Computed values

According to DFT (PBEsol), the (11-20) surface plane of ordered TiSe0.5S0.5 (P-6m2, No. 187) (11.5 Å thick film) has a surface formation energy of 1.31 J m⁻². According to DFT (LDA), SnPtS4 (P2/m) has a calculated minimum direct band gap of 0.957 eV. According to DFT (PBEsol), hafnium tin sulfide (HfSnS4) (Imma, No. 74) has a volume of 22.8 Å^3/atom. According to DFT (r2SCAN), BaSrHfZrO6 (P2/m) has a volume of 14.3 Å^3/atom. According to DFT (PBE), the (010) surface plane of BiK2SbTe4 (C2/m, No. 12) (11.2 Å thick film) has a valence band maximum below the vacuum level of 4.11 eV. According to DFT (PBEsol), the (001) surface plane of cobalt nickel silicide (CoNiSi4) (C2/m, No. 12) (6.4 Å thick film) has a surface formation energy of 2.01 J m⁻². At the DFT (PBE) level, Y2LuScO6 (R3) (remark: doubtful) shows a c of 14.78 Å and an average distance from Lu to its 6 nearest neighbors of 2.228 Å. At the PBE0@PBE level, a sheet of BN (P-6m2) (4 layers) shows a calculated minimum direct band gap of 6.568 eV. Measurements on BN (hexagonal (layered), P63/mmc) find a smallest direct gap of 6.42 eV (film, 300 K, photocurrent excitation spectroscopy). According to DFT (PBE), zinc-blende Si0.5Ge0.5 (F-43m, No. 216) has a volume of 22.1 Å^3/atom. At the DFT (PBEsol) level, a Bi-for-W substitution (BiW) (site 1 of 2) in a sheet of tungsten molybdenum sulfide (W2MoS6) (25% Bi doping) shows a calculated highest occupied to lowest unoccupied eigenvalue gap of 0.000 eV. According to vdW-DF2, the (11-20) surface plane of Al3As2Sb (P3m1, No. 156) (6.2 Å thick film) (remark: doubtful: it includes the strain energy of another functional's geometry) has a surface formation energy of 0.66 J m⁻². At the DFT (PBE) level, the (110) surface plane of ordered Ge0.5Si0.5O2 (C222_1, No. 20) (5.0 Å thick film) shows a valence band maximum below the vacuum level of 8.61 eV.